DFT results

crystal  symmetry  theory  calculated bandgap energy [eV]  experiment
Co2(OH)3Cl  C2/m  HSE  4.31  -
Ag1 Sc1 Se2  R3m  r²SCAN  1.18  -
Na5Mo2F13  C2/m  HSE  3.97  -
MgMn2(BO3)2  R-3  HSE  4.90  -
Pd5 Se2  C2/c  r²SCAN  0.00  -
Ni3 S2 Te2 V1  Cmm2  HSE  0.10  -
tetragonal YOF  P4/nmm  HSE  6.64  YOF (R-3m): band gap 7.2 eV (powder)
S5 Tl2  P2₁2₁2₁  r²SCAN+rVV10  1.82  S5 Tl2 (phase not stated): band gap 1.5 eV
ordered Ba₀.₅Ca₀.₅InCl₃  R3  r²SCAN+rVV10  3.50  -
La1 Sn4  Imma  r²SCAN  0.00  -
C7H14O6P2  C2/c  HSE  7.49  -
CsKC4N6  C2/c  r²SCAN  4.81  -
Ba3 Lu2 O9 W1  P-3m1  HSE  3.84  -
Cl1 Hg1 In1  I4/mmm  HSE  0.00  -
La3 Ni8 Rh1  R-3m  r²SCAN  0.00  -
Na3 O6 Rh1 Zn2  C2/m  r²SCAN  0.00  -